Formula	Space group	Case	Method	Remark	Result	measured
scandium orthoniobate (ScNbO4)	F-43m, no. 216	on the lattice of AlNbO4	hybrid DFT (HSE06)	-	calculated direct band gap 6.606 eV	unstrained ScNbO4 (monoclinic wolframite-type, P2/c): band gap = 4.8 eV (powder, UV-vis diffuse reflectance)
MoNbSSe3	P3m1, no. 156	-	DFT-PBEsol	-	electronic density of states near the Fermi level (within about 0.2 eV) 0.511 states/eV per atom	-
palladium diselenide (PdSe2)	Pbca, no. 61	-1% uniaxial strain along [100]	DFT-PBEsol	-	average volume per atom 19.4 Å³ per atom	unstrained PdSe2 (Pbca): volume = 21.20 Å³/atom (diffraction)
BaS3	Aea2	-1.2% uniaxial strain along [010]	hybrid DFT (HSE06)	-	calculated direct band gap 2.194 eV	BaS3 (P-421m): optical gap = 2.6 eV (give or take 0.1, at room temperature, from a Tauc plot of transmittance, on a polycrystalline film)
Cu2BaO2	I41/amd, no. 141	-	hybrid DFT (HSE06)	-	average volume per atom 16.6 Å³ per atom	volume = 16.48 Å³/atom (diffraction)
Al2In2PAs3	P-4m2, no. 115	+1% biaxial strain in the (110) plane	r²SCAN+D4	-	calculated direct band gap 1.312 eV	-
CuNi2Ru	P-6m2, no. 187	+1% biaxial strain in the (11-20) plane	hybrid DFT (HSE06)	-	electronic density of states near the Fermi level (within about 0.2 eV) 0.629 states/eV per atom; Fermi velocity averaged over the Fermi surface 5.254 10⁵ m/s; ΔE vs. the undeformed cell 2.519 meV/atom; average in-plane stress (tensile positive) 3.448 GPa	-
AlRhRuNb	I-4m2, no. 119	on the lattice of NbRuNiAl	DFT-PBEsol	without LO-TO splitting	highest optical phonon frequency at Γ 359 cm^-1	-
Bi2Mn2Sr	P-3m1, no. 164	-	SevenNet-0 (machine-learned potential)	not the ground state; without LO-TO splitting	highest optical phonon frequency at Γ 145 cm^-1	-
manganese disilicide (MnSi2)	P4/mmm, no. 123	-	hybrid DFT (HSE06)	-	polycrystalline transverse sound velocity 4.296 km s⁻¹; Debye temperature (elastic) 611.9 K	-
Cd3HgSSe3	Cm, no. 8	-	DFT (LDA)	doubtful: the gap is so narrow that the bands may be inverted	effective mass of electrons 0.03 m₀	-
Sn3HfSSe7	P3m1, no. 156	+1.2% biaxial strain in the (0001) plane	B3LYP	-	calculated bandgap 1.63 eV	-
W4CuGa	I422	-	hybrid DFT (HSE06)	-	minimum optical phonon frequency ω_min at the Γ point (imaginary modes negative) 62.36 cm^-1	-
AgCs3Te	P63/m, no. 176	-	DFT (r2SCAN)	-	average volume per atom 49.2 Å³ per atom	-
trigermanium tetranitride (Ge3N4)	I-43d, no. 220	-	DFT (r2SCAN)	-	maximum zone-centre phonon frequency ω_max of the modelled cell 856.8 cm^-1	-
GaInTe2	I4/mcm, no. 140	-	MACE-MPA-0 (machine-learned potential)	-	minimum optical phonon frequency ω_min at the Γ point (imaginary modes negative) -32.16 cm^-1	-